Computed values

We ran DFT-PBEsol on Ti2CN (R-3m) (remark: doubtful: it includes the strain energy of another functional's geometry) and found that its E − E(P-3m1 ordering) is -19.33 meV atom⁻¹.

When S1 Se1 W1 (P-6m2) ((0001)-plane biaxial strain: -3%) is calculated with PBE+D3(BJ), the volume is 17.7 Å3/atom.

We ran PBE+D3 on Mg3N2O8 (P21/c) (+1% uniaxial strain along [001]) and found that its electron band mass is 0.49 m_0.

We ran GFN1-xTB (tight binding) on zinc-blende BeSe (F-43m) (+4.5% shear strain between [110] and [001]) and found that its strain energy is 9.425 meV atom⁻¹ and its shear component of the stress tensor is 3.950 GPa.

We ran PET-OMAD-S (machine-learned potential) on C1 S1 Sc2 (P3m1) and found that its volume is 19.5 Å3/atom.

We ran DFT-PBEsol on tetragonal perovskite strontium hafnate ((001)-plane biaxial strain: -0.75%) and found that its theoretical minimum direct band gap is 4.073 eV. Experiment gives SrHfO3 (Pnma) a band gap of 6.1 eV (film, spectroscopic ellipsometry).

We ran AM05 on Cu1 Ge1 In2 O6 (P-6m2) (remark: doubtful) and found that its electronic DOS in a window of about ±0.2 eV centered on the Fermi energy is 0.505 states/eV per atom.

We ran DFT-PBE on Cd1 Mg2 Se8 Zn5 (R3m) ((0001)-plane biaxial strain: -2%) and found that its cell parameter a is 4.054 angstrom, its cell parameter along the c axis is 82.59 angstrom, its theoretical density is 4.745 g/cm³, its mean distance to the closest neighbouring atom is 2.498 angstrom, its minimum distance from Cd to its nearest neighbors is 2.611 angstrom and its maximum distance from Cd to its first-shell neighbors is 2.656 angstrom.

We ran DFT-PBEsol on Al1 In1 (Pm-3m) and found that its volume is 21.3 Å3/atom.

We ran PBE0 on YScSi2O7 (C2) (+1% biaxial strain in the (010) plane) and found that its theoretical electronic band gap is 7.51 eV.

We ran MACE-MPA-0 (machine-learned potential) on tantalum disilicide (Fddd) and found that its formation energy per atom is -0.47 eV/atom. As measured, TaSi2 (hexagonal, P6222) has a formation enthalpy of -28.5 kcal/mol, or -0.412 eV/atom (298 K).

We ran DFT-PBE on InN (F-43m) (-1.5% biaxial strain in the (001) plane) and found that its volume is 15.9 Å3/atom. In experiments on unstrained InN (P63mc), the volume is 15.39 Å³/atom (diffraction).

We ran DFT (LDA) on tantalum disulfide (R-3m) and found that its volume is 18.5 Å3/atom. As measured, TaS2 (Fmm2) has a volume of 35.06 Å³/atom (diffraction).

We ran PBE+D3(BJ) on Be4I5Br3 (P1) (-0.5% biaxial strain in the (001) plane) (remark: doubtful) and found that its directionally averaged hole effective mass (harmonic mean) is 2.630 m_0.

When a 2D sheet of S1 Se3 W2 (uniaxial ΔL/L0 = +1.6% along the in-plane direction orthogonal to a shortest lattice vector) is calculated with GFN1-xTB (tight binding), the theoretical electronic band gap is 1.97 eV.

We ran PBE+D3(BJ) on S6 Sn2 Zr1 (P-3m1) and found that its static k value is 22.1.

When CoAg (P63/mmc) (no spin) is calculated with SCAN (remark: doubtful), the electronic DOS in a window of about ±0.4 eV centered on the Fermi energy is 1.927 states/eV per atom.

When Hg1 S2 Zn1 (P3m1) is calculated with DFT (LDA) (remark: doubtful: it includes the strain energy of another functional's geometry), the formation energy per atom is -0.55 eV/atom.

When Ti2CSn MAX phase is calculated with WC, the electronic DOS in a window of about ±0.2 eV centered on the Fermi energy is 0.459 states/eV per atom.

We ran DFT-PBEsol on Ge1 Si1 (Cm) and found that its speed of sound (shear waves, polycrystal) is 3.781 km/s and its elastic-constant Debye temperature TD is 448.4 K.

When Ba2 Nb1 O6 Ru1 (P4/mmm) is calculated with DFT-r2SCAN, the volume is 13.4 Å3/atom.

When Cd3 Mg3 O8 Zn2 (Pmm2) ((001)-plane biaxial strain: -1.5%) is calculated with DFT-r2SCAN, the cell parameter a is 3.057 angstrom, the lattice parameter b is 8.747 angstrom, the cell parameter along the c axis is 6.425 angstrom, the theoretical density is 6.465 g/cm³, the mean distance to the closest neighbouring atom is 2.110 angstrom and the minimum distance from Mg to its nearest neighbors is 2.067 angstrom.

When Co2 Fe2 Mn1 (I4mm) is calculated with DFT (LDA), the volume is 9.7 Å3/atom.

When Al1 Ga1 N2 (Pmn2_1) (6 GPa) is calculated with HSE06@PBE, the theoretical electronic band gap is 4.53 eV.

We ran DFT-PBE on TaNbMoSi6 (P2221) (P2221 order with 100% unlike pairs) and found that its electronic DOS in a window of about ±0.4 eV centered on the Fermi energy is 0.318 states/eV per atom.

When baddeleyite (zirconia) is calculated with DFT-PBE, the theoretical density is 5.675 g/cm³, the mean distance to the closest neighbouring atom is 2.094 angstrom, the cell parameter a is 5.190 angstrom, the lattice parameter b is 5.242 angstrom, the cell parameter along the c axis is 5.379 angstrom and the conventional unit-cell parameter β is 99.69 deg. Experimentally, ZrO2 (P21/c) has a density of 5.89 g/cm³ (monoclinic, 298 K) and a = 5.147, b = 5.205, c = 5.319 Å (powder XRD, on the paper's own axes).

When C1 Hf1 N3 Ti3 (R3m) is calculated with optB88-vdW (remark: doubtful: it includes the strain energy of another functional's geometry), the formation energy per atom is -1.89 eV/atom.

We ran revPBE on Zr3HfTi4Si8 (Pmm2) and found that its electronic DOS in a window of about ±0.4 eV centered on the Fermi energy is 0.584 states/eV per atom.

We ran BLYP on C1 Nb1 Ru1 (P-62m) (remark: doubtful: it includes the strain energy of another functional's geometry) and found that its formation energy per atom is 0.09 eV/atom.

When lanthanum scandate (P3m1) is calculated with HSEsol, the theoretical minimum direct band gap is 5.229 eV. In experiments on LaScO3 (Pnma), the band gap is 6.0 eV (onset of optical conductivity).

We ran DFT-PBEsol on ScNbMnCo (P4mm) and found that its average Fermi velocity is 2.870 10⁵ m/s.

We ran DFT-PBEsol on K3 Nb2 O9 Ta1 (Cmmm) and found that its cell parameter a is 5.639 angstrom, its lattice parameter b is 16.92 angstrom, its cell parameter along the c axis is 3.987 angstrom, its theoretical density is 5.483 g/cm³, its mean distance to the closest neighbouring atom is 2.157 angstrom and its minimum distance from Nb to its nearest neighbors is 1.992 angstrom.